Q: What does rMS-RPBEl give for CaAgTeBr (R3̄m, rhombohedral) (same cell size and shape as CaAgTeI)?
A: The theoretical electronic band gap is 2.1 eV.

Q: What does GW (G0W0 from r2SCAN) give for AgHgSI (Pmma) (+0.8% biaxial strain in the (001) plane)?
A: The theoretical electronic band gap is 2.4 eV.

Task: estimate the mBEEF result for Ge₂TiSe₂Te₂ (C2/m, monoclinic) (same cell size and shape as Ge₂SnSe₂Te₂) (remark: doubtful: a control may not isolate what it is meant to, or may not be quite as described).
Answer: theoretical electronic band gap 0.3 eV

Q: What does PBEsol+SOC give for K₂RuCl₆ (P3̄m1, trigonal)?
A: The theoretical electronic band gap is 0.0 eV.

Q: What does MS-PBEl give for Mn₂Ni₄PtPd (Pmmm, orthorhombic)?
A: The theoretical electronic band gap is 0.0 eV.

Task: estimate the BEEF-vdW result for MoRu₈ (I4/mmm, tetragonal).
Answer: theoretical electronic band gap 0.0 eV

Task: estimate the PBEsol result for Ca₄SbBr₅ (C2/m, monoclinic) (+3% [010] uniaxial strain).
Answer: theoretical electronic band gap 1.4 eV

Task: estimate the optB88-vdW result for MnS₂ (P6₃mc, hexagonal) (-1.2% (0001) biaxial strain).
Answer: theoretical electronic band gap 0.0 eV
Measurements on unstrained MnS2 (Pa-3) find a band gap of 2.0 eV (approximate value quoted from Zhou et al.).

Q: What does LDA give for Ni2SnSb (P-6m2) (+0.75% biaxial strain in the (11-20) plane)?
A: The theoretical electronic band gap is 0.0 eV.

Q: What does PBEsol+DMFT give for TiCoPtAl (F4̄3m, cubic) (+2.4% [001] uniaxial strain)?
A: The theoretical electronic band gap is 0.0 eV.

Q: What does PBEsol give for fluorite-type BiO₂?
A: The theoretical electronic band gap is 0.0 eV.
In the lab, BiO2 (C2/c) shows a band gap of 2.0 eV (powder).

Q: What does r2SCANh give for MgCdZn2S4 (I-42m) (+0.75% biaxial strain in the (001) plane)?
A: The theoretical electronic band gap is 3.2 eV.

Task: estimate the HSE06 result for CTe₂ (Cmce, orthorhombic) (P = 2 GPa).
Answer: theoretical electronic band gap 0.0 eV

Task: estimate the WC result for CsMg₂Zn₂As₃ (Pmmm, orthorhombic).
Answer: theoretical electronic band gap 0.7 eV

Task: estimate the LDA result for CaPtGe2 (R-3m) (on the lattice of BaPtGe2).
Answer: theoretical electronic band gap 0.0 eV

Task: estimate the HSE06 result for Sc₂O₃ (Pbca, orthorhombic).
Answer: theoretical electronic band gap 5.7 eV
Experimentally, Sc2O3 (bixbyite, Ia-3) has a band gap of 6.3 eV.